{"formula": "Ga1 Sb1", "sg": "#119", "case": "(100)-oriented surface, 5.4 Å film", "observed": "bulk Ga1 Sb1 (zincblende, F-43m): band gap = 0.7 eV (300 K)", "xc": "LDA", "calculated band gap [eV]": 0.00}